Simulation summary

Q: What does r2SCAN+rVV10 give for tetragonal CuBe2AlTe4 [I-4]?
A: The volume per atom is 25 Å^3/atom.

Q: What does DFT (r2SCAN) give for a tetragonal Mo4RuSi3(101) slab [I4/mcm]?
A: The surface energy per unit area is 2.2 J m⁻².

Q: What does DFT (r2SCAN) give for orthorhombic ZrSnO4 [Pmmm]?
A: The energy above the convex hull of competing phases is 40 meV atom⁻¹.

Q: What does DFT (r2SCAN) give for Ti3NbN4 [R3m]?
A: The volume per atom is 10 Å^3/atom.

Task: estimate the DFT (r2SCAN) result for orthorhombic Ra3Pd2S [Cmmm].
Answer: ρ_calc 7.30 g/cc, energy above the convex hull of competing phases 53 meV atom⁻¹, atomization energy per atom 3.62 eV atom⁻¹ and N(E_F) 0.19 per eV per atom

Q: What does Boltzmann equation in r2SCAN give for rhombohedral Y3RuO6 [R-3]?
A: The coherence fraction κ_C/(κ_P + κ_C) at 300 K from r2SCAN BTE calculations is 6.22 % and the average phonon linewidth-to-frequency ratio at 300 K from the Boltzmann transport equation with r2SCAN is 1.69 %.

Q: What does G₀W₀@r2SCAN, before the exciton give for rock-salt BaO [Fm-3m]?
A: The theoretical E_g (G0W0, no excitonic correction) is 3.82 eV.

Q: What does hybrid DFT (HSE06) give for cubic HgS2 [Pa-3]?
A: The theoretical min. direct gap is 0.78 eV.

Q: What does a learned potential, on a structure that the potential relaxed and DFT didn't give for rhombohedral Ta3PtC2 [R3m]?
A: The equilibrium volume V_0 from ML force field relaxation only (no DFT relaxation) is 13.02 Å^3/atom, the MLFF formation energy E_form of the MLFF-optimised structure without DFT re-optimisation is -0.663 eV atom⁻¹ and the MLIP energy above competing phases (MLIP-relaxed structure, no DFT relaxation) is 93 meV atom⁻¹.

Task: estimate the DFT (r2SCAN) result for rhombohedral V3Fe5CuGe [R3m] (remark: the magnetic order is undecided).
Answer: maximum on-site magnetic moment 2.63 Bohr magnetons, magnetization 0.71 T and magnitude of the spin polarization at the Fermi level 23 %

Task: estimate the DFT (PBEsol) result for tetragonal HoCoNiB2 [I-4m2].
Answer: volume per atom 11 Å^3/atom

Task: estimate the DFT (r2SCAN) result for monoclinic MgTe7 [C2].
Answer: magnetic moment 0.0 μB per atom

Task: estimate the DFT (r2SCAN) result for a triclinic KNa11Al4F24(100) slab [P1].
Answer: surface energy per unit area 0.6 J m⁻²

Q: What does DFT (r2SCAN) give for cubic PdP3 [Im-3]?
A: The ΔH_f is -0.3 eV atom⁻¹.

Q: What does linear response in r2SCAN give for AlB2-type MgB2 [P6/mmm]?
A: The EPC constant λ is 0.67.
As measured, it has an electron–phonon coupling constant of 0.89 (polycrystal, 87.7% dense, by McMillan's formula, McMillan formula with Tc = 39 K).

Task: estimate the r2SCAN, from the optical spectrum result for hexagonal Sc3AlN2 [P63/mmc].
Answer: Drude plasma energy ħω_p 3.95 eV

Q: What does r2SCAN+U give for rhombohedral MgFeGe(PO4)3 [R3c]?
A: The magnetic moment is 0.0 μB per atom.

Q: What does DFT (PBEsol) give for tetragonal Sr4RuSi [P4/nmm]?
A: The shear modulus G is 15 GPa and the modulus of elasticity is 36 GPa.

Task: estimate the r2SCAN+rVV10 result for tetragonal W2Ga5 [P4/mbm].
Answer: ΔH_f 0.0 eV atom⁻¹

Q: What does DFT (r2SCAN) give for cubic Sr3Co4Ge4 [I-43m]?
A: The ΔH_f is -0.3 eV atom⁻¹.

Q: What does r2SCAN, of the electrons alone, at long wavelengths give for La2Zr3O9 [P-1]?
A: The Δn is 0.036 and the refractive index is 2.158.

Task: estimate the Boltzmann equation in r2SCAN+rVV10 result for stannite Cu2CdGeTe4.
Answer: coherence fraction κ_C/(κ_P + κ_C) at 300 K from r2SCAN BTE calculations 1.64 %, highest-to-lowest directional ratio of lattice thermal conductivity κ_l at 300 K obtained by solving the BTE with r2SCAN force constants 1.28, worst-direction phonon thermal conductivity k_ph at 300 K (Boltzmann transport, r2SCAN) 4.33 W/m-K, average phonon linewidth-to-frequency ratio at 300 K from the Boltzmann transport equation with r2SCAN 1.65 % and average κ_lat (r2SCAN+vdW, 300 K) 5.1 W/m-K

Q: What does HSE06 with spin-orbit coupling where it matters, at 300 K give for CuGa2AsS2 [I-4m2]?
A: The n-type DOS effective mass m_d* at the HSE06 level is 0.16 m_e.

Task: estimate the hybrid DFT (HSE06) result for tetragonal Li2MoSiN4 [I-4].
Answer: theoretical min. direct gap 3.24 eV and theoretical band gap including spin-orbit coupling 3.11 eV